First-principles data

CuNi7Pt in Fmm2, orthorhombic was studied in SOGGA, where its net spin moment equals 0.51 μB per atom.
Within DFT-HSE06, Mg substituting for Na in NaLiBa2H6 in P4/mmm (1 in 4) is found to have a theoretical maximum bandgap in the neighbourhood of the Fermi energy of 3.081 eV and a theoretical HOMO-LUMO gap of 0.000 eV.
Within TM, a thin film exposing the (110) face of AuCa3Pd2 (approximately 7 Å thick, with Hg on the outermost Au sites) is found to have a theoretical band gap of 0.00 eV.
ordered Ta0.75Nb0.25P in Imm2, orthorhombic was studied in DFT-HSE06, where its theoretical band gap equals 0.00 eV.
A neutral yttrium-on-scandium antisite defect (YSc) in Mg2ScY3 in P4/mmm, tetragonal (54-atom simulation cell) was studied in r2SCAN+rVV10, where its density of electronic states g(E) within roughly 0.4 eV on either side of the Fermi level equals 1.238 states/eV per atom.
A neutral native tantalum interstitial (Ta_i) in Al2C4Ta5W in P-3m1, trigonal (relative to the pure elements, supercell of 48 atoms) was studied in MACE-MPA-0 (machine-learned potential) (remark: doubtful: the cells may differ in a second way, such as a distortion that only some of them made, so their differences needn't come from the stated change), where its energy of formation equals 1.48 eV.
Within DFT-r2SCAN, the (100) facet of CGeSi2 in C2, monoclinic (17.2 Å thick) is found to have a mean nearest-neighbour distance of 2.007 Å, a film thickness measured between the outermost atomic centers of 16.59 Å and a minimum interatomic distance of 1.790 Å.
The (001) surface of Y2Se3 in Fddd (18.1 Å film) was studied in SG4, where its ionization potential (IP) equals 5.04 eV.
Pb substituting for In (site 1 of 2) in In2Ga2SeTe3 in P3m1 (1 in 8) was studied in HSE06+D3(BJ) (remark: doubtful), where its total magnetization of the cell equals 0.500 μB and its maximum spin magnetic moment on a single atom equals 0.130 μB.
Within DFT-r2SCAN, Bi4Ni2Pt2Ti3 in C2, monoclinic is found to have a reciprocal of the direction-averaged inverse hole effective mass of 0.664 mₑ and a mixing energy relative to Ti3Pt4Bi4 and Ti3Ni4Bi4 in the I-42m structure of 10.12 meV atom⁻¹.
Within DFT-HSE06, antimony on the vanadium site (Sb_V) in scheelite-type LuO4V in I41/a, tetragonal (1-in-4 replacement) is found to have a theoretical maximum bandgap in the neighbourhood of the Fermi energy of 4.499 eV and a theoretical HOMO-LUMO gap of 4.499 eV. Experiment gives undoped LuO4V (I41/amd) a band gap of 3.87 eV (luminescence excitation spectra).
CuGa3La2Zn4 in P-4m2, tetragonal was studied in DFT-PBEsol, where its density of electronic states g(E) within roughly 0.4 eV on either side of the Fermi level equals 0.467 states/eV per atom.